Within PET-MAD-S 1.6 (machine-learned potential), Lu₃ScC₂F₄ (space group Cm) is found to have a volume of 14 Å³ per atom.
Within HSE06, hexagonal gadox is found to have a volume of 17 Å³ per atom. In the lab, it shows a volume of 17.12 Å³/atom (diffraction).
Within r2SCAN, intermetallic Zr₂CrPt (space group Cmmm) is found to have a volume of 18 Å³ per atom.
Within PET-OMat-S (machine-learned potential), intermetallic ScPdGa₅ (space group P4/mmm) is found to have a volume of 18 Å³ per atom.
Within MACE-MPA-0 (machine-learned potential), AlIn₃PAsSb₂ (space group Cm) is found to have a volume of 30 Å³ per atom.
Within r2SCAN, V₃Re₂WP₆ (vanadium rhenium tungsten phosphide) (space group P3̄1m) is found to have a volume of 14 Å³ per atom.
Ta₃WN₄ (tantalum tungsten nitride) (space group P6̄m2) was studied in rev-vdW-DF2, where its volume equals 11 Å³ per atom.
Within PBEsol, In₂GeTe₄ (space group C2/m) is found to have a volume of 30 Å³ per atom.